Computed values

* Mo7Si15O48BP (space group P1, No. 1): r2SCAN+U density 3.68 g/cm^3
* Cs3Rb12GaBF4Br9Cl6 (space group R3m, No. 160): r2SCAN+rVV10 atomic volume 35.2 Å^3/atom
* HfY14CaON15 (space group P4/mmm, No. 123): r2SCAN+D4 ΔHf -2.10 eV per atom
* Mn2As2O7 (space group C2/c): r2SCAN+U atomic volume 12.7 Å^3/atom [experimental value: Mn2As2O7 (C2/m): volume = 12.57 Å³/atom (295 K, diffraction)]